EuAg5In (Pnma): theory against experiment

Volume
- measured: 21.03 Å³/atom (296 K, diffraction)
- calculated, PBE+U: 21.83 Å³/atom
- calculated, r2SCAN: 20.9 Å³/atom